* TiO2-II [Pbcn], -2% uniaxial strain along [010]: Buckingham (force field) total energy per atom referenced to zero strain 2.964 meV/atom, tension-positive uniaxial stress -4.793 GPa
* Mo [Im-3m]: DFT-r2SCAN K0 273 GPa [experiment: bulk modulus = 260.8 GPa (body-centred cubic, ultrasonic)]
* monoclinic Al₃As₂Sb [Cm], +3% (001) biaxial strain: GW (G₀W₀@PBE) theoretical direct gap Eg,dir 1.808 eV
* orthorhombic Zn-Bi compound ZnBi [Pbca], +0.8% (001) biaxial strain: DFT-PBEsol N(E) within ~0.4 eV of EF 0.155 states/eV per atom, total energy per atom referenced to zero strain 0.724 meV/atom, avg. in-plane stress (+ = tension) 0.599 GPa